{"compound": "Ag5Ti2F13", "space_group": "C2/m", "system": "biaxially strained by +1% in the (001) plane", "method": "GGA-PBEsol", "E_strain [meV/atom]": 0.611, "average in-plane stress (tensile positive) [GPa]": 0.769}
{"compound": "Pb2ZrSnO6", "space_group": "R3m", "system": "+1.6% biaxial strain in the (0001) plane, other dimensions held", "method": "GGA-PBE", "CBM effective mass [m0]": 0.36}
{"compound": "Ga4Sb3P", "space_group": "P-43m", "method": "r²SCAN", "remark": "without LO-TO splitting", "highest phonon wavenumber at q = 0 (without LO–TO splitting) [cm⁻¹]": 309}
{"compound": "CsAu3O2", "space_group": "P-3m1", "system": "fixed CsAg3O2 cell", "method": "PET-MAD-S 1.6 (machine-learned potential)", "lowest optical phonon frequency at Γ (imaginary shown as negative) [cm⁻¹]": 40.11}
{"compound": "Cd2HgS3", "space_group": "I-4m2", "method": "HSE", "computed energy band gap [eV]": 1.24}
{"compound": "CoFe", "space_group": "R-3m", "method": "r²SCAN+rVV10", "mean density of states in a window of roughly ±0.4 eV centred on EF [states/eV per atom]": 0.745, "DOS spin polarization near EF [%]": -66.65, "largest on-site spin moment [μB]": 2.917, "experiment": "Fe0.5Co0.5 (alloy): ordered moment 2.9 μB (for Fe, neutron diffraction)"}
{"compound": "cubic SrTiO3", "system": "biaxially strained by -1.5% in the (001) plane", "method": "GGA-PBE", "E_strain [meV/atom]": 6.604, "average in-plane stress (tensile positive) [GPa]": -5.676}
{"compound": "SnGeSSe", "space_group": "Pm", "system": "-2% biaxial strain in the (001) plane", "method": "GGA-PBEsol", "hole effective mass mh* harmonically averaged over directions [m0]": 0.364}
{"compound": "Mn3Ge5As6", "space_group": "I-4", "method": "GGA-PBE", "cell volume per atom [Å3/atom]": 20.6}
{"compound": "Sc2InAlO6", "space_group": "R3", "system": "R3 order with 77% unlike pairs", "method": "GGA-PBE", "formation enthalpy [eV atom⁻¹]": -2.86}
{"compound": "SiO2", "space_group": "P213", "system": "[110] axis strained uniaxially by -1.2%", "method": "GGA-PBEsol", "cell volume per atom [Å3/atom]": 15.1, "experiment": "unstrained SiO2 (P213): volume 15.29 Å³/atom (diffraction)"}
{"compound": "CoV2RuO6", "space_group": "R3", "system": "biaxially strained by +2% in the (0001) plane", "method": "r²SCAN", "remark": "doubtful: the run may have ended in a false, metastable or unconverged electronic or spin state", "lattice constant c [Å]": 13.46, "mass density [g/cm³]": 6.049, "mean NN distance [Å]": 1.950, "smallest first-neighbour distance of cobalt [Å]": 1.940, "distance from Co to its farthest first-shell neighbor [Å]": 1.988, "(0001) out-of-plane strain [%]": -5.009}
{"compound": "HfTaSe4", "system": "sheet, +3% biaxial strain in its plane", "method": "PET-OMat-S (machine-learned potential)", "remark": "without LO-TO splitting", "highest phonon wavenumber at q = 0 (without LO–TO splitting) [cm⁻¹]": 225}
{"compound": "LiPd2FeO4", "space_group": "P4/nmm", "method": "PBE+U", "net magnetization [μB per atom]": 0.00}
{"compound": "TiMoRe2", "space_group": "Fm-3m", "system": "-2% biaxial strain in the (110) plane", "method": "GGA-PBE", "mean density of states in a window of roughly ±0.2 eV centred on EF [states/eV per atom]": 0.397, "average Fermi velocity [10⁵ m/s]": 4.118, "E_strain [meV/atom]": 19.89, "average in-plane stress (tensile positive) [GPa]": -10.80}
{"compound": "SnGeSb4Te8", "system": "two-dimensional (2D) nanosheet, in-plane uniaxial ε = -1.6%, ⊥ shortest lattice translation", "method": "GGA-PBE", "computed energy band gap [eV]": 0.21}